With r2SCAN+D3(BJ)-ATM+SOC, we obtain for C14H18Br2At2N2 in P-1 (+0.75% uniaxial strain along [100]) a computed minimum vertical band gap of 2.317 eV.
With HSEsol, we obtain for Li2MgCdN2 in R3m (on the lattice of Li2MgZnN2) a computed minimum vertical band gap of 2.033 eV and a hole effective mass (harmonic mean over directions) of 0.634 m_0.
With mBJ, we obtain for ordered MgGa0.5Al1.5O4 in R3m, no. 160 ((10-10) plane strained biaxially by -1.2%) a computed minimum vertical band gap of 5.953 eV.
Calculations on C2H2N6O4 in P21/c (at 3 GPa) with DD-RSH-CAM yield a computed minimum vertical band gap of 6.849 eV.
Calculations on Cs2SiH6 in Fm-3m, no. 225 with hybrid DFT (HSE06) yield a computed minimum vertical band gap of 3.800 eV and a hole effective mass (harmonic mean over directions) of 1.965 m_0.
With hybrid DFT (HSE06), we obtain for ScKS2O8 in C2/m, no. 12 a computed minimum vertical band gap of 6.439 eV and a median energy of optical transitions of 14.21 eV.
With sX-LDA, we obtain for K2PdHg2Cl8 in C2/m a computed minimum vertical band gap of 3.381 eV.
Calculations on ordered Mg0.25Hg0.5Zn0.25Se in R3m, no. 160 (using the MgHg2ZnS4 cell parameters) with DFT (r2SCAN) yield a computed minimum vertical band gap of 0.754 eV.
Calculations on ordered CdSe0.125S0.375Te0.5 in Pm, no. 6 (at 1 gigapascals) with DFT (r2SCAN) yield a computed minimum vertical band gap of 0.461 eV.
With WC, we obtain for Sr3WO6 in C2/m, no. 12 a computed minimum vertical band gap of 3.167 eV.
With r2SCAN+D3(BJ)-ATM, we obtain for C4Br4S3 in P-1, no. 2 ((010) plane strained biaxially by -0.75%) a computed minimum vertical band gap of 1.603 eV.
Calculations on ordered Mg0.75Zn0.25O in Pmmm, no. 47 ((100) plane strained biaxially by +1%) with rSCAN yield a computed minimum vertical band gap of 4.175 eV.
With DFT (r2SCAN), we obtain for Ba2Lu2O5 in Ima2, no. 46 ((100) plane strained biaxially by +0.75%) a computed minimum vertical band gap of 2.679 eV.
With hybrid DFT (HSE06), we obtain for BaHOI in P63mc a computed minimum vertical band gap of 4.929 eV and a hole effective mass (harmonic mean over directions) of 1.148 m_0.
With rVV10, we obtain for C22H18B2 in P21/c (at 4 GPa) a computed minimum vertical band gap of 1.931 eV.
Calculations on ZnAl2Se4 in R3m, no. 160 with r2SCAN+D3(BJ) (remark: doubtful: the gap is so narrow that the bands may be crossed or inverted) yield a computed minimum vertical band gap of 0.753 eV. Measurements on ZnAl2Se4 (I-4) find a band gap of 3.52 eV (13 K, optical energy gap).
Calculations on ZrTeBrI in R3m, no. 160 with rVV10 yield a computed minimum vertical band gap of 0.624 eV.
Calculations on Ca4Mg2As2BiSb in Cm, no. 8 (+0.5% [001] uniaxial strain) with DFT (r2SCAN) yield a computed minimum vertical band gap of 1.359 eV.
With hybrid DFT (HSE06), we obtain for N-Nb2O5 ((001) plane strained biaxially by -2.4%) a computed minimum vertical band gap of 3.732 eV, a strain energy per atom of 21.68 meV/atom and an average in-plane stress (tensile positive) of -10.26 GPa. Measurements on unstrained Nb2O5 (orthorhombic, Pbam) find a band gap of 3.5 eV.
With r2SCAN+rVV10, we obtain for Pb4SnS2Se3 in R-3m, no. 166 a computed minimum vertical band gap of 0.323 eV.
With hybrid DFT (HSE06), we obtain for ordered Ga0.5Al0.5P0.5As0.5 in Pmm2, no. 25 a computed minimum vertical band gap of 2.160 eV.
Calculations on MgHgBeS3 in P3m1, no. 156 with PBE0 yield a computed minimum vertical band gap of 2.935 eV.
Calculations on ordered Rb3OCl0.5Br0.5 in Cmmm, no. 65 with DD-PBE0 yield a computed minimum vertical band gap of 2.965 eV.
Calculations on LiSeAsS in Cm, no. 8 with hybrid DFT (HSE06) yield a computed minimum vertical band gap of 0.963 eV and a median energy of optical transitions of 1.707 eV.